Computed values

ScNi2Pt2Au [Imm2], +1.6% biaxial strain in the (001) plane by r²SCAN+rVV10 -> cell volume per atom 15.0 Å³ per atom
MgCdZnHgS4 [Pmm2] by PET-OMAD-S (machine-learned potential) -> cell volume per atom 22.8 Å³ per atom
Y3ScGa4O12 [Pm] by MACE-MPA-0 (machine-learned potential) -> cell volume per atom 11.1 Å³ per atom
Mg2Y3Al [P-3m1] by WC -> cell volume per atom 25.1 Å³ per atom
Cs2AuBi [Cmcm], (001) biaxial strain, ε = +3% by PBEsol -> cell volume per atom 43.7 Å³ per atom
MgPd6Ga [P4/mmm] by rev-vdW-DF2 -> cell volume per atom 15.2 Å³ per atom
cyclooctasulfur oxide [Pca2_1], under 6 GPa by MACE-MPA-0+D3(BJ) (machine-learned potential) -> cell volume per atom 19.0 Å³ per atom; vs observed: S8O (Pca21) at ambient pressure: volume 23.66 Å³/atom (diffraction)
CoNiZnO4 [Imma], under 10 GPa by PBEsol -> cell volume per atom 9.1 Å³ per atom
Cd3Zn5Te8 [R3m], under 6 GPa by bond-order (force field) -> cell volume per atom 26.9 Å³ per atom
Ga3B3As4Bi2 [P3m1], uniaxial strain ∥ [11-20]: +4.5% by PET-OMAD-S (machine-learned potential) -> cell volume per atom 20.8 Å³ per atom
Y8C2BiAs3 [Amm2] by PBEsol -> cell volume per atom 23.4 Å³ per atom
CoPt2Ni3Si6 [P4mm] by SG4 -> cell volume per atom 12.3 Å³ per atom
W2Fe3Sb [P6_3/mmc] by PBEsol -> cell volume per atom 13.4 Å³ per atom
La2MnPt3As4 [P-4m2], magnetic moments reversed on every other (001) plane by r2SCAN -> cell volume per atom 19.9 Å³ per atom
In2Au4SbP [I4/mmm] by AM05 -> cell volume per atom 21.2 Å³ per atom
C2HgN2Se2 [Cmce] by rev-vdW-DF2 -> cell volume per atom 21.7 Å³ per atom
CdHg3S4 [R3m], +2.4% uniaxial strain along [1-100] by PET-OMAD-S+D3(BJ) (machine-learned potential) -> cell volume per atom 24.5 Å³ per atom
Mg2Zn3SSe4 [R3m], -3% biaxial strain in the (10-10) plane by PBEsol -> cell volume per atom 22.4 Å³ per atom
LiTiSe2 [R-3m] by r2SCAN -> cell volume per atom 18.9 Å³ per atom
NbV5 [Cmmm], (001) biaxial strain, ε = -1.5% by PBEsol -> cell volume per atom 13.6 Å³ per atom
ErZrBi [P4/nmm] by PET-OMat-S (machine-learned potential) -> cell volume per atom 26.5 Å³ per atom
C4H8N10O8 [P-1], (010) biaxial strain, ε = +0.8% by rVV10 -> cell volume per atom 9.7 Å³ per atom; vs observed: unstrained C4H8N10O8 (P-1): volume 9.79 Å³/atom (296 K, diffraction)
Zr5Ru4Co [P4/mmm], under 3 GPa by PET-MAD-S 1.6 (machine-learned potential) -> cell volume per atom 16.8 Å³ per atom
Na2PtC6N6 [P-31m] by PET-OMAD-S (machine-learned potential) -> cell volume per atom 17.3 Å³ per atom